1. SnGeSeTe (Pm, #6), pressurized to 1.5 GPa: TASK theoretical Eg 0.42 eV
2. BST50 (BaSrTi2O6) (Amm2, #38): DFT (PBE) formation energy from the elements -3.13 eV atom⁻¹
3. gray selenium (Se), ε_biax = +3.6% in the (11-20) plane: PBE+D3(BJ) volume per atom 25.4 Å3/atom; vs experiment: unstrained Se (P3221): volume = 27.10 Å³/atom (diffraction)
4. Ga4TeSeS2 (P3m1), -2% biaxial strain in the (0001) plane: DFT-LDA total energy per atom referenced to zero strain 7.269 meV atom⁻¹, ⟨σ∥⟩ (tension positive) -2.558 GPa